Computed values

[r2SCAN] alpha-Ti (space group P63/mmc), -2.4% uniaxial strain along [1-100], other dimensions held: near-Fermi-level density of states (DOS, window half-width ≈ 0.2 eV) = 0.934 states/eV per atom, average Fermi velocity = 3.087 10⁵ m/s, ħω_p (directional average) = 3.950 eV, (ρλ)_avg over directions = 11.86 10⁻¹⁶ Ω m², energy difference ΔE with respect to the unstrained lattice = 6.380 meV atom⁻¹, applied uniaxial stress (σ > 0 for tension) = -4.945 GPa [experiment: unstrained Ti (P63/mmc): plasma energy = 2.52 eV (Drude fit by eye to infrared optical constants)]
[PBEsol] ordered Hf0.5Ti0.5B2 (space group Immm): near-Fermi-level density of states (DOS, window half-width ≈ 0.2 eV) = 0.128 states/eV per atom, Hill shear modulus = 257.9 GPa, Young's modulus (Voigt–Reuss–Hill average) = 581.8 GPa, ħω_p (directional average) = 4.078 eV, (ρλ)_avg over directions = 21.97 10⁻¹⁶ Ω m², Voigt-Reuss-Hill Poisson ratio ν_VRH = 0.128
[r2SCAN] ordered V2CS0.5Se0.5 (space group P-6m2): near-Fermi-level density of states (DOS, window half-width ≈ 0.2 eV) = 0.629 states/eV per atom
[r2SCAN+rVV10] molybdenum phosphide (space group Cmcm): near-Fermi-level density of states (DOS, window half-width ≈ 0.2 eV) = 0.570 states/eV per atom, average Fermi velocity = 5.366 10⁵ m/s